First-principles data

When NaMnAsO4 (space group I-4) (spins parallel) is calculated with HSE06, the calculated VBM–CBM gap is 3.3 eV. We ran PBEsol on tetragonal BaLiOH (space group No. 129) and found that its calculated VBM–CBM gap is 2.2 eV. When rorisite (CaFCl) is calculated with GW (G₀W₀@LDA), the calculated VBM–CBM gap is 8.9 eV. When 3R-tantalum(IV) selenide (at 4 GPa) is calculated with HISS, the calculated VBM–CBM gap is 0.0 eV. Experimentally, TaSe2 (R3m) at ambient pressure has a band gap of 0 eV (a metal, no gap). When monoclinic XeC2O4F2 (space group No. 12) (at 6 GPa) is calculated with DD-RSH-CAM, the calculated VBM–CBM gap is 7.0 eV. We ran BLYP on hcp palladium (space group No. 194) and found that its calculated VBM–CBM gap is 0.0 eV. Experiment gives Pd (phase not stated) a band gap of 0 eV (a metal, no gap). When MgIrRhAl (space group F-43m) is calculated with optB88-vdW, the calculated VBM–CBM gap is 0.0 eV. We ran HSE06 on TiNbSn2As2 (space group P4mm) (+1.5% biaxial strain in the (001) plane) and found that its calculated VBM–CBM gap is 0.0 eV. When monoclinic Sn3Cu7 (space group No. 12) (uniaxial [001] strain of +1.5%) is calculated with HSE06, the calculated VBM–CBM gap is 0.0 eV. When tetragonal Ga2CuNiPd4 (space group No. 123) is calculated with HSE06, the calculated VBM–CBM gap is 0.0 eV. When orthorhombic BiHf2Sb3 (space group No. 42) is calculated with PBEsol, the calculated VBM–CBM gap is 0.0 eV. When cubic barium bismuth oxide (BaBiO3) (space group No. 221) (at 4 GPa) is calculated with HSE06, the calculated VBM–CBM gap is 0.0 eV. When hexagonal TiHfP (space group No. 189) (uniaxial [11-20] strain of -1%) is calculated with r2SCAN, the calculated VBM–CBM gap is 0.0 eV. We ran r2SCAN on tetragonal CrW2NbN2 (space group No. 99) and found that its calculated VBM–CBM gap is 0.0 eV. When monoclinic Y3MgLi2S6 (space group No. 12) (+1.5% [001]/[010] shear strain) is calculated with HSE06, the calculated VBM–CBM gap is 0.0 eV. When monoclinic ZrPtSe3Te (space group No. 6) (uniaxial [001] strain of +1.5%) is calculated with mTASK, the calculated VBM–CBM gap is 0.2 eV. We ran mBJ on hexagonal silicon(IV) oxide (SiO2) (space group No. 182) and found that its calculated VBM–CBM gap is 9.1 eV. Experiment gives SiO2 (P3121) a band gap of 8.6 eV (XPS valence edge plus core-level electron energy loss onset). When tetragonal Al2Mn2Y (space group No. 139) is calculated with PBEsol+DMFT (remark: not the ground state), the calculated VBM–CBM gap is 0.0 eV. When tetragonal Cs2HI (space group No. 127) (under biaxial strain of +0.5% in the (001) plane) is calculated with HSE06@PBE, the calculated VBM–CBM gap is 3.8 eV. We ran PBEsol on rhombohedral PdCo4 (space group No. 166) (magnetic ordering: ferromagnetic) and found that its calculated VBM–CBM gap is 0.0 eV. We ran r2SCAN on rhombohedral AgBaF6 (space group No. 166) and found that its calculated VBM–CBM gap is 0.0 eV. We ran TPSS on shandite-type Pb2Rh3S2 (under biaxial strain of +1.6% in the (0001) plane) and found that its calculated VBM–CBM gap is 0.0 eV. We ran HSE06 on HfNb3O8 (space group R-3m) (+1% biaxial strain in the (0001) plane) and found that its calculated VBM–CBM gap is 0.0 eV. We ran PBEsol on monoclinic NaHTe (space group No. 11) and found that its calculated VBM–CBM gap is 1.9 eV. When tetragonal Ni2Co3 (space group No. 123) (under biaxial strain of +2.25% in the (110) plane) is calculated with HSE03, the calculated VBM–CBM gap is 0.0 eV. We ran r2SCAN on rhombohedral Al7Sb5As2 (space group No. 160) (under biaxial strain of +2% in the (0001) plane) and found that its calculated VBM–CBM gap is 0.7 eV. We ran HSE06+D3(BJ) on C12F8N4S2 (space group C2/m) (at 1.5 GPa) and found that its calculated VBM–CBM gap is 0.8 eV. When trigonal PtSn2S3Se3 (space group No. 156) (under biaxial strain of -0.8% in the (0001) plane) is calculated with SCAN0, the calculated VBM–CBM gap is 1.9 eV. We ran WC on BaCdIn (space group C2/m) and found that its calculated VBM–CBM gap is 0.0 eV. When rhombohedral Zn2SbTi3O8 (space group No. 166) (keeping the Zn2SbNi3O8 lattice) is calculated with HSE06, the calculated VBM–CBM gap is 0.0 eV. When cubic PuGe3 (space group No. 221) is calculated with SCAN+rVV10 (remark: not the ground state), the calculated VBM–CBM gap is 0.0 eV. We ran AM05 on Co3Al4 (space group I4/mmm) and found that its calculated VBM–CBM gap is 0.0 eV.